Computed values

When trigonal magnesium hexafluorogermanate (P-31c, No. 163) (in the MgTiF6 lattice) is calculated with HSE06 hybrid DFT, the calculated minimum direct band gap is 8.264 eV and the 50th-percentile optical transition energy is 17.66 eV.
We ran SCAN on rhombohedral KYIn2Cl6 (R3, No. 146) (strained +3% in shear between [1-100] and [0001]) and found that its calculated minimum direct band gap is 4.301 eV.
We ran HSE06+D3 on rhombohedral S (R-3) (-1.5% biaxial strain in the (11-20) plane) and found that its calculated minimum direct band gap is 3.450 eV and its 50th-percentile optical transition energy is 8.514 eV.
We ran r²SCAN+D3(BJ) on monoclinic C14H8S2 (P21/c, No. 14) (at p = 2 GPa) and found that its calculated minimum direct band gap is 2.473 eV.
When monoclinic Mg2CdBr6 (C2/m, No. 12) is calculated with HSE06+D3, the calculated minimum direct band gap is 4.710 eV.
We ran HSE06 hybrid DFT on Be2Zn2STe3 (Pmm2) (at 1.5 GPa) and found that its calculated minimum direct band gap is 2.354 eV and its 50th-percentile optical transition energy is 6.216 eV.
When tetragonal carbon disulfide (P42/mnm, No. 136) (at p = 2 GPa) is calculated with r²SCAN+rVV10, the calculated minimum direct band gap is 2.699 eV.
When B1 scandium nitride is calculated with HSE12, the calculated minimum direct band gap is 2.369 eV. Experimentally, it has a smallest direct gap of 2.1 eV (rock-salt).
We ran HSE06+D3 on alpha-nitrogen (Pa-3, No. 205) (at p = 1.5 GPa) (remark: doubtful: the pseudopotential, basis or grid may have caused an error) and found that its calculated minimum direct band gap is 9.274 eV and its hole effective mass m_h* harmonically averaged over directions is 7.873 m_e. Experimentally, N2 (Pa-3) has an optical gap of 8.5 eV (film, 6 K, VUV absorption).
We ran GW (G0W0 from HSE06) on monoclinic Mg3SnSi2O8 (C2/m, No. 12) (+1% equibiaxial strain in (100)) and found that its calculated minimum direct band gap is 4.668 eV.
We ran HSE06 hybrid DFT on Be6CdHgSe8 (F-43m) (on the lattice of Be6CdHgS8) and found that its calculated minimum direct band gap is 3.043 eV and its 50th-percentile optical transition energy is 7.470 eV.
When rhombohedral InGa6As7 (R3m, No. 160) (-0.8% equibiaxial strain in (0001)) is calculated with GW (G0W0 from r²SCAN), the calculated minimum direct band gap is 1.162 eV.
We ran DFT (PBEsol) on monoclinic KRb2Ag3O6 (C2/m, No. 12) and found that its calculated minimum direct band gap is 0.918 eV.
When triclinic NaC9H7O7 (P-1, No. 2) (-1.5% [001] uniaxial strain, lateral dimensions fixed) is calculated with DD-r²SCANH, the calculated minimum direct band gap is 6.269 eV.
We ran HSE06 hybrid DFT on rhombohedral Sr2AgO2Cl (R-3m, No. 166) and found that its calculated minimum direct band gap is 4.446 eV, its hole effective mass m_h* harmonically averaged over directions is 1.671 m_e and its 50th-percentile optical transition energy is 9.333 eV.
When CsSbTe2 (R3m) (+2.4% shear strain between [0001] and [11-20]) is calculated with HSE06 hybrid DFT, the calculated minimum direct band gap is 1.661 eV, the E_strain is 1.059 meV atom⁻¹ and the shearing stress (τ) is 0.371 GPa.